Simulation summary

Formula, Symmetry, System, Theory, Remark, Formation enthalpy [eV/atom], observed
cubic perovskite AgMgF3, Pm-3m, -, PET-MAD-S 1.6 (machine-learned potential), -, -2.8, -
CsNi2F5, Imma, -, PBE+U, -, -2.4, -
ordered GaSe0.625S0.375, P3m1, -, PBE+D3(BJ), -, -0.6, -
ZrSi, Cmmm, -, DFT-PBE, -, -0.6, ZrSi (phase not stated): formation enthalpy -35.4 kcal/mol (298 K)
Lu2Ge2O5, P-3m1, -, rev-vdW-DF2, -, -2.3, -
Os2InZn4Ga, R-3m, -, DFT-r2SCAN, doubtful: it includes the strain energy of another functional's geometry, 0.4, -
Zr8Mo4CN3, P-3m1, -, r²SCAN+D3(BJ)-ATM+SOC, doubtful: it includes the strain energy of another functional's geometry, -0.6, -
Ta3Ti5Si8, Pmm2, -, DFT-r2SCAN, doubtful: it includes the strain energy of another functional's geometry, -0.4, -
RuC2, Pmmn, -, PET-OMAD-S (machine-learned potential), -, 0.5, -
InGaSe3, P63/mmc, -, SevenNet-0 (machine-learned potential), -, -0.4, -
Au2ZnSnO4, P-3m1, -, DFT (LDA), -, -0.9, -
ordered PbTe0.5S0.5, P4/mmm, -, DFT-PBE, -, -0.4, -
Sn4SSe2Te, Pmm2, -, DFT-PBEsol, -, -0.4, -
Hf3CrCo5Ni3, R3m, -, DFT-PBE, -, -0.3, -
MoRe3, I4/mmm, -, DFT-PBE, -, 0.1, -
CaOsS3, Pnma, -, MACE-MPA-0 (machine-learned potential), -, -0.8, -
BaAl2ZrO6, R32, -, SevenNet-l3i5+D3(BJ) (machine-learned potential), -, -2.9, -
SnWO5, Pmn21, -, DFT (LDA), -, -2.1, -
Mn2Fe2PtNi3, Amm2, -, WC, doubtful: it includes the strain energy of another functional's geometry, 0.0, -
FePtMnNi, Pmmm, -, DFT-PBE, -, -0.1, -
Pb2RuTiO6, I4/m, -, MACE-MPA-0 (machine-learned potential), -, -1.8, -
MgZnSnSe4, C2/m, -, DFT (LDA), doubtful: it includes the strain energy of another functional's geometry, -0.5, -
HfSiO4, P63mc, -, DFT-PBEsol, -, -3.0, "HfSiO4 (I41/amd): formation enthalpy -2050 kJ/mol (powder, 298 K, drop solution calorimetry)"
YAlSe3, R3c, -, DFT-PBEsol, doubtful: it includes the strain energy of another functional's geometry, -1.3, -
Al3B5N8, P3m1, -, PET-OMAD-S (machine-learned potential), doubtful: it includes the strain energy of another functional's geometry, -0.6, -
BAlAsSb, R3m, -, DFT (LDA), doubtful: it includes the strain energy of another functional's geometry, 0.0, -
α-quartz SiO2, P3221, -, SevenNet-l3i5 (machine-learned potential), -, -2.8, "formation enthalpy -910.7 kJ/mol (alpha quartz, single crystal, 298.15 K)"
HfTi2TaN4, P3m1, -, DFT (LDA), doubtful: it includes the strain energy of another functional's geometry, -2.0, -
YV3O6, R3, -, RPBE, doubtful: it includes the strain energy of another functional's geometry, -2.3, -
RbCuO, I4/mmm, started as I4/m, revPBE+D3(BJ), -, -0.9, -
PbMgF4, Pmn21, -, PET-MAD-S 1.6 (machine-learned potential), -, -3.1, -
InSe, P63mc, -, revTPSS, doubtful: it includes the strain energy of another functional's geometry, -0.3, "InSe (phase not stated): formation enthalpy -120 kJ/mol, or -0.622 eV/atom"